Calculated properties

PBEsol run on Al₂AsSb (P4̄m2, no. 115), -1.2% uniaxial strain along [001] (remark: without LO-TO splitting) finished: top zone-centre optical mode = 354 cm-1
PET-MAD-S 1.6 (machine-learned potential) run on LiBC (lithium borocarbide) (P6₃/mmc, no. 194), at 12 GPa (remark: without LO-TO splitting) finished: top zone-centre optical mode = 1171 cm-1 [experiment: LiBC (hexagonal layered, P63/mmc) at ambient pressure: highest zone-centre phonon 1174 cm⁻¹ (powder, 300 K, infrared reflectivity with oscillator fit)]
MACE-MPA-0 (machine-learned potential) run on β-brass (CuZn), -2% biaxial strain in the (111) plane (remark: without LO-TO splitting) finished: top zone-centre optical mode = 213 cm-1
PET-OMAD-S (machine-learned potential) run on fluorite-type nickel disilicide, +3% shear strain between [001] and [110] (remark: without LO-TO splitting) finished: top zone-centre optical mode = 329 cm-1